DFT results

r²SCAN run on Nb3CN2 in P-6m2, #187 finished: density of states within about 0.4 eV of the Fermi level = 0.402 states/eV per atom
rev-vdW-DF2 run on Ti2CN in R-3m, #166, neutral V_Ti defect, 28-atom cell finished: density of states within about 0.4 eV of the Fermi level = 0.224 states/eV per atom
GGA-PBEsol run on HfZrSe4 in R-3m, #166, neutral V_Se defect (next to 1 Hf, 3 Se and 3 Zr), 24-atom cell finished: density of states within about 0.4 eV of the Fermi level = 0.356 states/eV per atom
r²SCAN run on HfTiVN3 in P3m1 finished: density of states within about 0.4 eV of the Fermi level = 0.512 states/eV per atom
GGA-PBEsol run on HfPdNi2Ge2 in P4mm, #99, neutral Ni_Hf defect, 24-atom cell finished: density of states within about 0.4 eV of the Fermi level = 0.717 states/eV per atom
rVV10 run on Ta in Im-3m, Zr substituting for Ta, 1 in 32 finished: density of states within about 0.4 eV of the Fermi level = 1.265 states/eV per atom
optB88-vdW run on Sc2MnAlC in P4/mmm, #123 finished: density of states within about 0.4 eV of the Fermi level = 0.436 states/eV per atom
GGA-PBEsol run on cobalt metal (Co) in Fm-3m, #225 finished: density of states within about 0.4 eV of the Fermi level = 1.143 states/eV per atom, spin polarisation near the Fermi level = -60.83 %, largest spin moment on one atom = 1.604 μB [experiment: Co (cubic close-packed (fcc), nanocrystalline, Fm-3m): ordered moment 1.8 μB (film, 21.6 nm, for Co, 300 K, SQUID magnetometry)]
revPBE run on Si5C3Ge2 in R3m, #160 finished: density of states within about 0.4 eV of the Fermi level = 0.179 states/eV per atom
PBE+D3(BJ) run on Hf2ZrSe3Te3 in P3m1, #156 finished: density of states within about 0.4 eV of the Fermi level = 0.225 states/eV per atom
RPBE run on TaGe2 in P6222 finished: density of states within about 0.4 eV of the Fermi level = 0.341 states/eV per atom
DFT-LDA run on Co9S8 in Fm-3m finished: density of states within about 0.4 eV of the Fermi level = 0.413 states/eV per atom
PBE+D3(BJ) run on MoZrS4 in P-6m2, #187, Se_S defect (next to 3 Mo), 1 in 16 finished: density of states within about 0.4 eV of the Fermi level = 0.187 states/eV per atom
r²SCAN run on Ti3TaSi8 in Cm, #8, neutral V_Si defect (site 1 of 6), 24-atom cell finished: density of states within about 0.4 eV of the Fermi level = 0.268 states/eV per atom
GGA-PBE run on La2NiSi3 in P-6m2, #187, neutral La_i defect, 24-atom cell finished: density of states within about 0.4 eV of the Fermi level = 0.577 states/eV per atom
DFT-LDA run on Ta2Si in Ibam, Nb substituting for Ta, under -1% of biaxial strain in the (100) plane, 6.25% Nb finished: density of states within about 0.4 eV of the Fermi level = 0.593 states/eV per atom
DFT-LDA run on Ag9InGaBi in P3 finished: density of states within about 0.4 eV of the Fermi level = 0.305 states/eV per atom
GGA-PBEsol run on FeCoPtNi in Pmmm, #47 finished: density of states within about 0.4 eV of the Fermi level = 0.870 states/eV per atom, spin polarisation near the Fermi level = -34.16 %, largest spin moment on one atom = 2.847 μB
r²SCAN run on Zr2NbC2N in P-3m1, #164, W_Nb defect, 1 in 4 finished: density of states within about 0.4 eV of the Fermi level = 0.249 states/eV per atom
GFN1-xTB (tight binding) run on NbWS2Se2 in P-6m2, neutral W vacancy, 24-atom cell finished: density of states within about 0.4 eV of the Fermi level = 0.835 states/eV per atom
rVV10 run on AuZnGa in P31m, Cu substituting for Au (next to 6 Ga and 3 Zn), 1 in 9 finished: density of states within about 0.4 eV of the Fermi level = 0.288 states/eV per atom
GGA-PBEsol run on Sn5Ge3 in P-43m, #215, Al_Ge defect, 1 in 12 finished: density of states within about 0.4 eV of the Fermi level = 0.118 states/eV per atom
GGA-PBEsol run on TaNbAl6 in Cmmm, #65, Zr_Nb defect, under -0.75% of biaxial strain in the (010) plane ({001} on the underlying tetragonal axes), 1 in 4 finished: density of states within about 0.4 eV of the Fermi level = 0.195 states/eV per atom
GGA-PBEsol run on Mg4P2Se in P4/mmm, #123, Bi_Mg defect (next to 2 P and 2 Se), 1 in 16 finished: density of states within about 0.4 eV of the Fermi level = 0.336 states/eV per atom
GGA-PBEsol run on TaCrN2 in P-6, #174 finished: density of states within about 0.4 eV of the Fermi level = 0.458 states/eV per atom, spin polarisation near the Fermi level = 55.67 %, largest spin moment on one atom = 1.371 μB
DFT-LDA run on WTiS2Te2 in P-6m2, #187 finished: density of states within about 0.4 eV of the Fermi level = 0.534 states/eV per atom, largest spin moment on one atom = 0.000 μB
r²SCAN run on Sn6Ge3PbSi2 in C2 finished: density of states within about 0.4 eV of the Fermi level = 0.063 states/eV per atom
GGA-PBE run on CsHg2 in Fd-3m, #227, Sn_Hg defect, 6.25% Sn (remark: doubtful) finished: density of states within about 0.4 eV of the Fermi level = 0.658 states/eV per atom
WC run on GaAlNAs in R3m, In substituting for Al, 1 in 7 finished: density of states within about 0.4 eV of the Fermi level = 0.170 states/eV per atom
GGA-PBEsol run on ZrNbN2 in P3m1, #156, neutral V_Zr defect, 36-atom cell finished: density of states within about 0.4 eV of the Fermi level = 0.305 states/eV per atom
GGA-PBE run on NbTi7Si8 in Pmmm, #47 finished: density of states within about 0.4 eV of the Fermi level = 0.625 states/eV per atom
GGA-PBEsol run on ZrTi2N3 in P-3m1, #164, neutral Zr_Ti defect, 24-atom cell finished: density of states within about 0.4 eV of the Fermi level = 0.357 states/eV per atom